| crystal | symmetry | measured | theory | remark | formation energy [eV per atom] |
|---|---|---|---|---|---|
| PtNb3O8 | Cm, #8 | - | r2SCAN+rVV10 | - | -2.3 |
| In2Ge2Te7 | C2/m, #12 | - | LDA | doubtful: it includes the strain energy of another functional's geometry | 0.0 |
| ZnAsP | I212121 | - | mBEEF | - | -0.1 |
| CdCoMn2 | F-43m, #216 | - | RPA@PBEsol | not the ground state; doubtful: it includes the strain energy of another functional's geometry | 0.3 |
| YSn3 | I4/mmm | YSn3 (Pm-3m): formation enthalpy = -209.2 kJ/mol (calorimetry) | SCAN | doubtful: it includes the strain energy of another functional's geometry | -0.5 |
| MoTa2Ti | F-43m, #216 | - | RPA@r2SCAN | - | 0.0 |
| InZr2Te4 | P2/m, #10 | - | PBEsol | - | -0.7 |
| Ni2Ir2GeSi | P4mm, #99 | - | LDA | doubtful: it includes the strain energy of another functional's geometry | -0.3 |
| Al5Ir4Ge | Cmmm, #65 | - | PBEsol | - | -0.6 |
| CdLa2S4 | Fd-3m, #227 | - | SevenNet-0 (machine-learned potential) | - | -1.7 |
| Pb2CdMgCs4 | C2/m, #12 | - | r2SCAN+rVV10 | doubtful: it includes the strain energy of another functional's geometry | -0.3 |
| Al2P4N3As3 | Amm2 | - | BEEF-vdW | - | 0.2 |
| Pd2YGe2 | I4/mmm, #139 | - | HSE06 | doubtful: it includes the strain energy of another functional's geometry | -1.0 |
| Ti3Pd5 | P4/mmm | - | PBEsol | - | -0.6 |
| CuTe (copper monotelluride) | P42/mnm, #136 | CuTe (Pmmn): formation enthalpy = -23.5 kJ/mol (give or take 0.016, at 298 K, from the electromotive force of cells) | r²SCAN | - | 0.0 |
| SnAuSb | P-43m, #215 | - | revTPSS | doubtful: it includes the strain energy of another functional's geometry | 0.0 |